According to HSE06, Y2AsO2 (No. 139) (remark: without LO-TO splitting) has a highest zone-center phonon of 572 cm-1.
At the PBEsol+D3 level, BSiPN4 (No. 146) shows a hole mass (harmonic mean over directions) of 1.101 m_e, a shear modulus (Hill average) of 79.43 GPa, a Young's modulus (Hill average) of 210.9 GPa, an elastic constant C11 of 434.0 GPa and an elastic constant C12 of 111.5 GPa.
According to HSE06, Ge2RuNbO6 (R3) has a largest spin moment on one atom of 0.672 μB.
At the PET-MAD-S 1.6 (machine-learned potential) level, GaTa2C (No. 160) shows a bulk modulus of 170 GPa.
According to PET-OMat-S (machine-learned potential), V4AuAlC2 (P-6m2) has a lowest optical phonon at the zone centre (negative if imaginary) of 74.63 cm⁻¹.
According to r2SCAN+SOC, V2W2Si3Ge (No. 6) has a volume of 14 Å³/atom.
According to r2SCAN+SOC, ScInZr2C4 (Cmmm) has a formation energy of -0.2 eV/atom.
At the MACE-MPA-0+D3(BJ) (machine-learned potential) level, CaTi2O4-type Al2MgO4 shows a volume of 9 Å³/atom. Experimentally, Al2MgO4 (Fd-3m) has a volume of 9.45 Å³/atom (diffraction).
At the r2SCAN level, In4P2AsSb (No. 111) shows an elastic constant C33 of 84.55 GPa, an elastic constant C44 of 37.47 GPa, a Poisson's ratio (Hill average) of 0.286, a Vickers hardness (empirical estimate) of 4.389 GPa, a longitudinal speed of sound in a polycrystal of 4.316 km/s and a transverse speed of sound in a polycrystal of 2.364 km/s.
According to MS-B86bl, Ni2Gd (No. 227) has a density of states within about 0.2 eV of the Fermi level of 0.456 states/eV per atom and a largest spin moment on one atom of 6.872 μB.
According to PET-OMat-S (machine-learned potential), Sn3Pt4Ti4Si (No. 25) has a bulk modulus of 143 GPa.
At the r2SCAN+SOC level, Zr2VAlN2 (Imm2) (on the lattice of Ti2VAlN2) (remark: doubtful: the average over energy may be far from the value at the Fermi level itself, and can even change the other way) shows a density of states within about 0.2 eV of the Fermi level of 0.559 states/eV per atom.